First-principles data

tetragonal ZnGeP2 (space group P-4m2) (+3% (001) biaxial strain) was studied in DFT (PBEsol), where its lowest Γ-point phonon frequency excluding acoustic modes (imaginary reported as negative) equals 93.39 cm-1. Within HSE06 hybrid DFT, rhombohedral Ba2LaRuO6 (space group R-3) (remark: not the ground state) is found to have a volume per atom of 16 Å³ per atom. As measured, Ba2LaRuO6 (P-1) has a volume of 15.59 Å³/atom (diffraction). ZnSiPBi (space group I212121) was studied in DFT (PBEsol), where its bulk modulus B0 equals 62 GPa. tetragonal In4N2PAs (space group I-4) (+1.5% (001) biaxial strain) was studied in r2SCAN+rVV10, where its strain energy equals 2.649 meV per atom and its direction-averaged in-plane stress σip (positive for tension) equals 1.426 GPa.